[r2SCAN] Al2InZr (I-4m2): lattice constant a = 4.034 Å, lattice constant c = 9.332 Å, density = 5.687 g/cm³, mean distance to the nearest neighbour = 2.852 Å
[r2SCAN+D3(BJ)] AlPOTe2Se (P1) (remark: doubtful: it includes the strain energy of another functional's geometry): formation energy = -0.73 eV/atom
[HSE06] CuPdScMg (F-43m): volume = 16.8 Å³/atom
[PBEsol] Cu3CdY2 (P4mm): lowest optical phonon at the zone centre (negative if imaginary) = 70.97 cm⁻¹, resistivity from phonons at 300 K (in the basal plane) = 15.48 μΩ cm, resistivity from phonons at 300 K (along c) = 45.23 μΩ cm, electron-phonon coupling constant λ = 0.221, electrons' mean free path at 300 K = 11.56 nm
[PBEsol] Mo2WTaC4 (P2/m): mean distance from the Mo site to its 6 nearest neighbours = 2.184 Å
[HSE06] BaAg2AlSn (Imm2) (remark: doubtful: it includes the strain energy of another functional's geometry): formation energy = -0.33 eV/atom
[PBEsol] SiSe2 (I-42d) (remark: without LO-TO splitting): highest zone-center phonon = 444 cm-1 [experiment: SiSe2 (bulk chain structure of edge-sharing tetrahedra, Ibam): highest zone-centre phonon 515 cm⁻¹ (Raman)]
[PBEsol] BiLi2CsBr6 (R-3), ε_biax = +0.5% in the (10-10) plane: calculated smallest direct gap = 3.390 eV
[HSE06] HfPtCuZn (F-43m): calculated band gap = 0.00 eV
[SCAN+rVV10] Pd2Ta (Immm), -2.25% biaxial (100) strain at constant perpendicular cell length: calculated band gap = 0.00 eV
[r2SCAN] AlIn5N4As2 (P3m1): volume = 18.4 Å³/atom
[PBEsol] D022-Al3Mg: density of states within about 0.2 eV of the Fermi level = 0.388 states/eV per atom, mean Fermi velocity = 12.11 10⁵ m/s
[PET-OMAD-S (machine-learned potential)] AlGaBeSe4 (I-4), ε_biax = -1.6% in the (001) plane: volume = 21.6 Å³/atom
[HISS] SnPb2Mg2S5 (R3m): volume = 22.4 Å³/atom
[PET-OMat-S (machine-learned potential)] ZnHg2SnTe4 (R3m): formation energy = -0.19 eV/atom
[LDA] Zr2CuN (R-3m): formation energy = -1.07 eV/atom
[PBEsol] MgHfPtPd (F-43m): formation energy = -0.86 eV/atom
[MACE-MPA-0 (machine-learned potential)] LaAuSi (I-4m2): volume = 23.6 Å³/atom
[PBEsol] SnSrSc2O6 (R3), with the lattice vectors of Sc2CaSnO6 (remark: without LO-TO splitting): highest zone-center phonon = 703 cm-1
[r2SCAN-L] GaAlRb2SiGe (Cm): hole mass (harmonic mean over directions) = 0.124 m_e
[r2SCAN+D3(BJ)-ATM] LiLuSiCO6 (R3): calculated band gap = 4.67 eV
[PET-MAD-S 1.6+D3(BJ) (machine-learned potential)] SrOBr (C2/m), pressure: 3 GPa: volume = 20.8 Å³/atom
[PBEsol] V2Ta (I4/mmm): volume = 14.6 Å³/atom [experiment: V2Ta (Fd-3m): volume 15.29 Å³/atom (diffraction)]
[r2SCAN] B3 beryllium selenide, sheared by +1.5% between the [001] and [110] axes: mean distance to the nearest neighbour = 2.228 Å, shortest distance from Be to its first shell of neighbours = 2.228 Å, longest distance from Be to its first shell of neighbours = 2.247 Å
[PBEsol] HgMnCl2 (C2/m), ε_biax = +0.8% in the (010) plane: strain normal to the (010) plane = -0.253 %
[PBEsol] ZnAgMg2Ba (I4mm): density of states within about 0.2 eV of the Fermi level = 0.704 states/eV per atom, shear modulus (Hill average) = 9.34 GPa, Young's modulus (Hill average) = 25.91 GPa, elastic constant C11 = 41.64 GPa, elastic constant C12 = 37.06 GPa, elastic constant C13 = 34.44 GPa
[r2SCAN] 3R-copper gallium oxide, pressure: 7.5 GPa: lowest optical phonon at the zone centre (negative if imaginary) = 131.3 cm⁻¹, mean electronic relative permittivity = 5.551, long-wavelength refractive index (mean over directions) = 2.356, birefringence (extraordinary less ordinary index) = -0.335
[rVV10] Mo3HfSSe5Te2 (Pm): formation energy = -0.60 eV/atom
[r2SCAN] Zn4CdTe5 (Imm2): density = 5.638 g/cm³, mean distance to the nearest neighbour = 2.664 Å, lattice constant a = 4.380 Å, lattice constant b = 21.95 Å, lattice constant c = 6.201 Å, mean distance from the Cd site to its 4 nearest neighbours = 2.813 Å
[r2SCAN+D3(BJ)-ATM] calcium bromide (CaBr2) (Fm-3m): static dielectric constant = 10.1
[r2SCAN+D3(BJ)] Cl (R-3m) (remark: without LO-TO splitting): highest zone-center phonon = 530 cm-1 [experiment: Cl (Cmce): highest zone-centre phonon 540 cm⁻¹ (15 K, Raman spectroscopy)]
[PET-OMAD-S (machine-learned potential)] Cs3TaS2Se2 (Fmm2): bulk modulus = 16 GPa